DFT results

Formula, Symmetry, System, Functional, Volume [Å^3/atom], experiment
TaNb2N3, Pmn21, (001)-plane biaxial strain: -1.6%, r²SCAN, 10.6, -
ZrNiAl-type LaPdSn, -, -, GGA-PBEsol, 23.2, -
high quartz (SiO2), -, (0001)-plane biaxial strain: -1%, GGA-PBEsol, 13.7, unstrained SiO2 (P6222): volume 13.23 Å³/atom (diffraction)
Sn2PbSi, R3m, -, r²SCAN, 32.7, -
Hf2TiN3, C2/m, -, GGA-PBE, 11.1, -
RhCu5Al2, R-3m, -, BLYP, 13.5, -
ordered Zr0.5Ti0.5O2, Pmma, (001)-plane biaxial strain: -4.5%, AM05, 12.5, -
2H-SnS2, P-3m1, (0001)-plane biaxial strain: -1.2%, PET-OMat-S+D3(BJ) (machine-learned potential), 22.3, -